First-principles data

Ti4Fe2As3 (Amm2) by SOGGA → magnetization M 0.3 μB per atom
tetragonal NbVCo$_{2}$ (P4/mmm), (110)-oriented surface, thickness t = 7.8 Å by PBEsol (remark: doubtful) → magnetization M 0.0 μB per atom
monoclinic FeCo$_{2}$ (C2/m) by HSE06 → magnetization M 2.3 μB per atom
FeMoO4Cl (P4/nmm), ultrathin sheet, 2 layers by HSE03 (remark: not the ground state) → magnetization M 0.7 μB per atom
orthorhombic Fe$_{2}$Co$_{4}$SiGe$_{3}$ (Pmm2) by r²SCAN → magnetization M 0.6 μB per atom
monoclinic Fe$_{3}$Pt$_{2}$Pd (P2/m), (001)-oriented surface, thickness t = 13.0 Å by PBEsol → magnetization M 1.6 μB per atom
CoCrS2Br2 (P21/m), sheet, 2 layers by vdW-DF → magnetization M 0.5 μB per atom
monoclinic Mn$_{2}$SiGe (P2$_{1}$) by PBEsol → magnetization M 0.5 μB per atom; vs experimental value: MnSi0.5Ge0.5 (alloy, B20 cubic chiral, P213): saturation moment per atom = 0.5 μB (high-field magnetization)
CsGdSe2 (R-3m) by HSE06 → magnetization M 1.8 μB per atom
Heusler Co2MnGa (Fm-3m), (110) surface, 4.0 Å film by rSCAN → magnetization M 1.6 μB per atom
RhPd$_{4}$Ni$_{4}$, (100) film, thickness ≈ 8 Å, indices referred to the ordered cell, Co substituted for the outermost Ni by PBEsol → magnetization M 0.9 μB per atom
FeNi2, (001) film, about 9 Å thick by r²SCAN → magnetization M 1.5 μB per atom
orthorhombic RbCuMnTeS (C222$_{1}$) by r²SCAN (remark: not the ground state) → magnetization M 1.0 μB per atom
Ni3Co4Al (P4/mmm) by SOGGA → magnetization M 1.0 μB per atom
orthorhombic VNbO$_{4}$ (Cmm2), (100)-oriented surface, thickness t = 6.6 Å by r2SCAN+SOC → magnetization M 0.3 μB per atom
double perovskite MgLa$_{2}$IrO$_{6}$, (010)-oriented surface, thickness t = 11.2 Å by r2SCAN+D3(BJ) → magnetization M 0.1 μB per atom